HSE06 predicts that Y$_3$NbO$_7$ (C222$_1$) has a calculated band gap of 4.41 eV. r²SCAN predicts that a substitutional iron impurity at the silicon site in A15 trimolybdenum silicide (Pm-3n) (1 out of 8) has a density of states within about 0.4 eV of the Fermi level of 0.495 states/eV per atom, a spin polarisation near the Fermi level of -7.90 %, a net spin moment of the cell of 3.232 μB and a largest spin moment on one atom of 2.929 μB. GGA-PBEsol predicts that a (100) slab of Ag$_7$In$_3$ (C2/m) (14.6 Å slab) has a work function of 4.24 eV. GGA-PBEsol predicts that the (010) surface of InGa4PAs4 (Imm2) (8.1 Å film) has an electron affinity of 4.07 eV. When ScNi2Ga (Fm-3m) is measured, the volume is 13.67 Å³/atom (diffraction). r2SCAN+rVV10 gives ScNi2Ga (Fm-3m) a volume of 13.3 Å³/atom. GGA-PBEsol gives a (110) slab of SrScCuSeTe$_2$ (Cmcm) (4.0 Å slab) an electron affinity of 3.92 eV. GGA-PBEsol gives a (110) slab of Ru$_4$Rh$_5$ (I4/mmm) (11.3 Å slab) a surface energy of 3.51 J/m2. HSE06 gives RbSbTe2 (R-3m) a calculated widest gap near the Fermi level of 1.149 eV and a calculated gap between filled and empty levels of 1.149 eV. SevenNet-l3i5 (machine-learned potential) predicts that PdRuF$_6$ (R-3) has a volume of 13.9 Å³/atom. BEEF-vdW predicts that a freestanding sheet of TaSn$_2$SSe$_5$ (Cm) (layer number N = 1) (remark: doubtful) has a work function of 5.49 eV. HSE06 predicts that a (100) slab of Pd$_4$Au$_5$ (I4/mmm) (4.3 Å slab) (remark: doubtful: it includes the strain energy of another functional's geometry) has a surface energy of 1.37 J/m2. r2SCAN+D3(BJ) predicts that InAl5As6 (P1) has a calculated widest gap near the Fermi level of 1.806 eV and a calculated gap between filled and empty levels of 1.806 eV. TASK predicts that Fe substituting for Ni in Sc4IrNi2Cu (R-3m) (25% Fe) has a density of states within about 0.4 eV of the Fermi level of 0.527 states/eV per atom. BEEF-vdW gives a (100) slab of MgBeZn$_2$O$_4$ (I-42m) (11.0 Å slab) an ionization energy of 6.45 eV. vdW-DF3-opt2 predicts that a substitutional zinc impurity at the tin site in NaCl-type tin selenide (1 out of 16) has a substitution energy of 0.38 eV. HSE06 gives the (010) surface of ScTiGe4 (Amm2) (9.3 Å film) a work function of 4.22 eV. PBEsol+DMFT predicts that a (100)-cut slab of IrNi$_4$ (~8 Å thick ({310} of the parent cubic lattice), outermost Ni replaced by Pt) has a largest lasting moment of a d shell in the paramagnet of 0.264 μB, a largest instantaneous moment of a d shell of 1.077 μB and a mass enhancement of the quasiparticles of 1.565. r²SCAN predicts that a (110)-cut slab of Pt$_3$Pd$_2$ (~8 Å thick ({100} of the parent cubic lattice), outermost Pd replaced by Au) has a work function of 5.56 eV. HSE06+D3 predicts that In$_2$TeSe (P6$_3$mc) has a calculated smallest direct gap of 0.948 eV and a hole mass (harmonic mean over directions) of 0.250 m_e. r²SCAN gives the (100) surface of NpAs2 (P4/nmm) (5.9 Å film) a net moment of 1.00 μB/atom. GAM predicts that a (11-20) slab of ZrTiB$_4$ (P6/mmm) (4.6 Å slab) has a work function of 4.02 eV. HSEsol gives Mg2RhSi (P63/mmc) (remark: doubtful) a density of states within about 0.4 eV of the Fermi level of 0.169 states/eV per atom. LDA predicts that HfPt$_2$Pb (P4/mmm) (remark: doubtful: it includes the strain energy of another functional's geometry) has an energy of mixing from Hf3Pb and Pt3Pb in the Pm-3m structure of -308.2 meV/atom. r²SCAN gives Mn$_2$Fe$_2$PdNi$_3$ (P4/mmm) an energy of formation of -0.17 eV/atom. PET-MAD-S 1.6 (machine-learned potential) gives Rb$_2$ScAlF$_4$Cl$_4$ (I4/mmm) a bulk modulus of 49 GPa. r²SCAN predicts that a substitutional magnesium impurity at the aluminum site in Cu2Sb-type manganese aluminum germanide (1 out of 8) has a density of states within about 0.4 eV of the Fermi level of 0.349 states/eV per atom, a spin polarisation near the Fermi level of 22.95 %, a net spin moment of the cell of 18.3 μB and a largest spin moment on one atom of 2.590 μB. PET-OMat-S (machine-learned potential) predicts that a (11-20) slab of dibarium nitride (R-3m) (9.9 Å slab) has a surface energy of 0.21 J/m2. r²SCAN gives a (010) slab of Pd$_4$Cu$_3$In$_2$ (C2/m) (8.1 Å slab) a surface energy of 1.40 J/m2. r²SCAN gives a neutral Ag vacancy (site 3 of 3) in Ba2Ag4Bi3Sb (P-4m2) (30-atom cell, from the pure elements) a defect formation energy of 0.19 eV. r²SCAN gives S substituting for Se in MnNi3Se4 (P-43m) (1 in 16) a substitution energy of -0.42 eV. GGA-PBEsol gives a neutral Te-site vacancy (VTe) in orthorhombic Cd4SSeTe2 (#25) (32-atom supercell, referenced to the pure elements) a defect formation energy of 2.19 eV. r2SCAN+D3(BJ) gives a freestanding sheet of WMo$_2$S$_3$Te$_3$ (Cm) (layer number N = 1) a mean electron mass of 0.59 m_e.